- In2CuO4 [I4/mmm]: GGA-PBEsol crystallographic density Dx 7.389 g cm⁻³, ⟨dNN⟩ 2.060 Å, unit-cell edge length a 3.793 Å, lattice constant c 11.16 Å, average nearest-neighbor distance at the 4-coordinate In site 2.183 Å [observed: a = 3.957, c = 12.08 Å (diffraction)]
- SbNbTe4 [Imma]: r²SCAN crystallographic density Dx 6.071 g cm⁻³, ⟨dNN⟩ 2.840 Å, unit-cell edge length a 7.644 Å, b lattice parameter 8.602 Å, lattice constant c 12.06 Å, average nearest-neighbor distance at the 6-coordinate Sb site 3.005 Å
- NbWS3Te [P3m1]: rev-vdW-DF2 crystallographic density Dx 6.861 g cm⁻³, ⟨dNN⟩ 2.503 Å, unit-cell edge length a 3.341 Å, lattice constant c 12.53 Å, average nearest-neighbor distance at the 6-coordinate Nb site 2.480 Å
- Ta2RuN3 [P-6]: DFT-LDA crystallographic density Dx 12.88 g cm⁻³, ⟨dNN⟩ 2.034 Å, unit-cell edge length a 5.074 Å, lattice constant c 2.920 Å, average nearest-neighbor distance at the 6-coordinate Ru site 2.161 Å
- Hf3GeO8 [Pmm2]: GGA-PBEsol crystallographic density Dx 9.510 g cm⁻³, unit-cell edge length a 3.485 Å, b lattice parameter 7.028 Å, lattice constant c 5.247 Å, average nearest-neighbor distance at the 4-coordinate Ge site 1.891 Å
- ScBN2 [P-62m]: r2SCAN+rVV10 crystallographic density Dx 3.245 g cm⁻³, ⟨dNN⟩ 1.628 Å, unit-cell edge length a 5.244 Å, lattice constant c 5.402 Å, average nearest-neighbor distance at the 3-coordinate Sc site 2.042 Å
- ordered Si0.5Sn0.5 [R3m]: GGA-PBEsol crystallographic density Dx 4.546 g cm⁻³, ⟨dNN⟩ 2.521 Å, unit-cell edge length a 4.222 Å, lattice constant c 52.11 Å, average nearest-neighbor distance at the 4-coordinate Sn site 2.675 Å
- ScInGaN3 [C2/c]: GGA-PBE crystallographic density Dx 6.529 g cm⁻³, ⟨dNN⟩ 2.185 Å, unit-cell edge length a 5.454 Å, b lattice parameter 9.690 Å, lattice constant c 5.492 Å, conventional-cell β 107.9 degrees